Calculated properties

1. Bi2Cs3Br9 perovskite: B3LYP formation energy per atom -1.4 eV/atom
2. CsIO3 [R3m]: RPBE formation energy per atom -0.8 eV/atom; vs expt.: CsIO3 (phase not stated): formation enthalpy -526.3 kJ/mol, or -1.091 eV/atom (298 K)
3. L12-ordered Pt3Co: optB86b-vdW formation energy per atom -0.1 eV/atom
4. geikielite (MgTiO3) [R-3]: DFT-PBEsol formation energy per atom -3.0 eV/atom; vs expt.: formation enthalpy -3.2597 eV/atom (298.15 K, solution calorimetry)
5. spinel Cr2HgS4: B3LYP formation energy per atom -0.8 eV/atom
6. Heusler AlTiCo2 [Fm-3m]: DFT-PBEsol formation energy per atom -0.6 eV/atom; vs expt.: formation enthalpy -220 kJ/mol (powder, 298 K, high-temperature direct synthesis calorimetry)
7. ZnLiP [F-43m]: r2SCAN+D4 formation energy per atom -0.7 eV/atom
8. defect chalcopyrite Ga2HgS4 [I-4]: r2SCAN+rVV10, corrected for spin-orbit coupling formation energy per atom -0.7 eV/atom